Simulation summary

Task: estimate the r²SCAN-L result for Sc5GeS4 (No. 87) (remark: doubtful: it includes the strain energy of another functional's geometry).
Answer: formation energy from the elements -1.8 eV/atom

Q: What does DFT (r2SCAN) give for Sn8Si7C (R3m) (at 1 GPa)?
A: The V/N is 25 Å3/atom.

Q: What does DFT-PBEsol give for ordered Sr2Ir2GaSi0.5Ge0.5 (No. 107)?
A: The V/N is 22 Å3/atom.

Task: estimate the PET-OMAD-S (machine-learned potential) result for SrRu2O6 (No. 162).
Answer: incompressibility 98 GPa

Q: What does DFT-PBEsol give for ordered Sn1.25Si0.75Pb (No. 156)?
A: The average DOS within approximately ±0.4 eV of the Fermi level is 0.254 states/eV per atom.

Task: estimate the DD-r²SCANH result for C8H4N2S2 (No. 14).
Answer: computed energy band gap 4.9 eV

Task: estimate the DFT-PBEsol result for Ti7Fe4Co2 (No. 12) (external pressure of 12 GPa).
Answer: net spin moment 0.1 μB per atom

Q: What does OFR2 give for Hf6CoS2 (No. 189)?
A: The V/N is 17 Å3/atom.

Q: What does DFT (LDA) give for C34H22S4 (No. 12) (external pressure of 1 GPa)?
A: The hole effective mass mh* harmonically averaged over directions is 1.035 m₀.

Task: estimate the PET-OMat-S (machine-learned potential) result for IrCu4Al5 (No. 123) (remark: doubtful: it relaxed to a cell whose proportions differ from the given one's by over 8%; without LO-TO splitting).
Answer: top zone-centre optical mode 366 cm⁻¹

Task: estimate the DFT (r2SCAN) result for Mn2Au5 (No. 12) (without spin polarization) (remark: doubtful: two programs disagree under PBEsol).
Answer: lattice parameter a 8.840 Å and length of lattice vector b 4.277 Å

Q: What does mBEEF give for BaAg2ZnSn (No. 44)?
A: The average DOS within approximately ±0.2 eV of the Fermi level is 0.331 states/eV per atom.

Q: What does DFT (r2SCAN) give for PuCl3 (No. 176)?
A: The maximum spin magnetic moment on a single atom is 5.004 μ_B.

Q: What does DFT (LDA) give for WCo5 (Cmmm)?
A: The computed energy band gap is 0.0 eV.

Task: estimate the GLLB-SC result for ordered Hf0.5Zr0.5Mo2O8 (No. 5) (external pressure of 20 GPa) (remark: doubtful).
Answer: electron effective mass m* 2.89 m₀

Q: What does r²SCAN+rVV10 give for Sn3Br2I4 (P-3m1) (at 2 GPa)?
A: The volume change is -8.733 %.

Task: estimate the r²SCAN+SOC result for Nb8Tl (No. 139).
Answer: V/N 19 Å3/atom

Q: What does CHGNet 0.3.0+D3(BJ) (machine-learned potential) give for TiSHCl (No. 160) (biaxial ε∥ = +1.6%, (0001) plane)?
A: The strain energy is 3.603 meV per atom and the half-trace of the in-plane stress tensor (compression negative) is 2.708 GPa.

Task: estimate the r²SCAN+rVV10 result for SnSi2C2 (No. 160).
Answer: V/N 14 Å3/atom

Measurements on unstrained Zn2TiO4 (P4322) find a volume of 10.81 Å³/atom (diffraction).
Q: What does rigid-ion Morse (force field) give for Zn2TiO4 (No. 95) (biaxial ε∥ = +1.5%, (001) plane)?
A: The V/N is 11 Å3/atom.

Task: estimate the DFT (r2SCAN) result for TaSi3CGe3 (No. 156).
Answer: formation energy from the elements 0.2 eV/atom

Task: estimate the PET-OMAD-S (machine-learned potential) result for Ag3CuSe2 (No. 166).
Answer: V/N 27 Å3/atom

Q: What does SCAN give for ordered Ir2Mg0.5Zn0.5Hf (No. 139) (lattice fixed to that of Ir4MgZnAl2)?
A: The average DOS within approximately ±0.2 eV of the Fermi level is 0.148 states/eV per atom.

Task: estimate the MACE-MPA-0+D3(BJ) (machine-learned potential) result for KNbO3 (P4mm) (+3.6% shear strain between [110] and [001]).
Answer: strain energy 3.193 meV per atom and shear stress τ 2.563 GPa